Computed values

Within RPBE, Mg$_{2}$TiGeO$_{6}$ in R3, no. 146 (under biaxial strain of +3.6% in the (0001) plane, other dimensions fixed) is found to have an energy relative to the unstrained cell of 32.97 meV/atom and a mean in-plane stress, positive in tension of 12.62 GPa.

Within SevenNet-0 (machine-learned potential), CoIrNi$_{2}$CuAl$_{5}$ in Pm, no. 6 is found to have a formation energy of -0.6 eV/atom.

In experiments on BaI2 (Pnma), the volume is 42.18 Å³/atom (diffraction). Within PBEsol+D3(BJ), BaI2 in P-62m is found to have a volume of 38 Å³/atom.

Experiment gives RbF (Fm-3m) a band gap of 10.0 eV (approximate value). Within GW (G0W0 from PBE), RbF (rubidium fluoride) in F$\bar{4}$3m, no. 216 is found to have a computed band gap of 8.0 eV.

Within GFN1-xTB (tight binding), AlB3N2P2 in P3m1 is found to have a lowest optical phonon at the zone centre (negative if imaginary) of -41.42 cm⁻¹.

Within PET-MAD-S 1.6 (machine-learned potential), PdAuSn8 in C222 is found to have a lowest optical phonon at the zone centre (negative if imaginary) of 42.85 cm⁻¹.

Experimentally, Lu2O3 (cubic, Ia-3) has a band gap of 5.8 eV. hexagonal lutetium oxide was studied in DFT-HSE06, where its computed smallest direct gap equals 5.630 eV.

Within DFT-PBE, Pt$_{3}$Sn in Pm$\bar{3}$m, no. 221 (same cell size and shape as Ti$_{3}$Sn) is found to have a bulk modulus of 128 GPa.

Ga$_{3}$Al$_{3}$As$_{5}$Sb in P3m1, no. 156 (-2% biaxial strain parallel to (0001)) was studied in DFT-r2SCAN (remark: without LO-TO splitting), where its highest zone-center phonon equals 388 cm-1.

Within PET-OMat-S (machine-learned potential), ordered Sn$_{0.5}$Si$_{1.5}$GeC in Cm, no. 8 is found to have a formation energy of 0.3 eV/atom.

HfWO5 in Pm (+2.25% uniaxial strain along [100], other dimensions held) was studied in PET-OMAD-S (machine-learned potential), where its energy relative to the unstrained cell equals 5.051 meV/atom and its uniaxial stress, positive in tension equals 4.810 GPa.

Within DFT-PBEsol, ordered Cd$_{0.5}$Zn$_{0.5}$S in P3m1, no. 156 (under biaxial strain of +2% in the (0001) plane, other dimensions fixed) is found to have an energy relative to the unstrained cell of 6.965 meV/atom and a mean in-plane stress, positive in tension of 2.724 GPa.

Measurements on GeTe (Fm-3m) find a volume of 27.16 Å³/atom (diffraction). rock salt germanium telluride was studied in DFT-r2SCAN, where its volume equals 27 Å³/atom.

Within DFT-r2SCAN, a 2D sheet of Bi$_{2}$Te$_{3}$ (bismuth telluride) is found to have an ionization potential of 5.6 eV.

Within DFT-PBEsol, Mg (magnesium) in Im$\bar{3}$m, no. 229 is found to have a density of states within about 0.2 eV of the Fermi level of 0.424 states/eV per atom, a mean Fermi velocity of 11.30 10⁵ m/s, an elastic constant C11 of 36.38 GPa, an elastic constant C12 of 37.67 GPa and an elastic constant C44 of 32.31 GPa.

Within DFT-r2SCAN, InGaNAs in P3m1, no. 156 is found to have a density of states within about 0.2 eV of the Fermi level of 0.081 states/eV per atom.